CaLaPdGa (Amm2), (001) surface by RPBE -> adsorption energy of N by RPBE -1.45 eV
rhombohedral CuZnS2 (copper zinc sulfide) (#160) by DFT (r2SCAN) -> formation energy -0.6 eV/atom
monoclinic Tl2CdCl4 (thallium cadmium chloride) (#11) by r²SCAN+rVV10 -> magnetic moment 0.0 μB/atom
tetragonal HoRhIrSi2 (holmium rhodium iridium silicide) (#129) by DFT (r2SCAN) -> volume 16 Å³/atom
trigonal FrHf2N3 (francium hafnium nitride) (#164), (0001) slab by r²SCAN+rVV10 -> surface energy 0.1 J/m2
orthorhombic TlAlSiS4 (#23) by hybrid DFT (HSE06) -> magnetic moment 0.0 μB/atom
magnesium-doped GaP (dopant concentration 1.2×10¹⁶/cm³, strain +0.44%) by effective-mass theory with HSE06 parameters and dopant level (remark: the next with an even envelope) -> splitting to the next level 25.4 meV
hexagonal Ag5Au3Sn4O12 (silver gold tin oxide) (#189), wavelength: 633, thickness: 10 by r²SCAN, from the optical spectrum -> plasma energy of the free electrons 1.00 eV
alpha-PbO2-type germanium dioxide by PBEsol, on the structure from r²SCAN -> electronic permittivity in PBEsol 4.51 [measured: GeO2 (P42/mnm): electronic permittivity = 4.4 (along c)]
La8Co3Ga5O24 (R-3) by r²SCAN+U -> volume 11 Å³/atom
monoclinic K2Zn2O3 (potassium zinc oxide) (#14) by DFT (r2SCAN) -> magnetic moment 0.0 μB/atom
InP, doped with 10^16.5 cm⁻³ Be, grown at 1000 °C with anion share 0.93 by HSE (33% exact exchange) with charged-cell correction -> acceptor level 0.0331 eV
orthorhombic GaAlO3 (gallium aluminum oxide) (#33) by DFT (PBEsol) -> density 4.97 g/cm³
hexagonal Pd9P (palladium phosphide) (#189), (10-10) slab by DFT (r2SCAN) -> surface energy 1.5 J/m2
Gd2CF (R-3m) by DFT (r2SCAN) (remark: the magnetic order is undecided) -> magnetic moment 3.6 μB/atom
diamond (C), doped with 10^20.1 cm⁻³ B, grown at 1700 °C by VASP (PBEsol with hybrid band edges) (remark: in holes, at the solubility limit) -> log10 of the doping limit per cm³ 17.76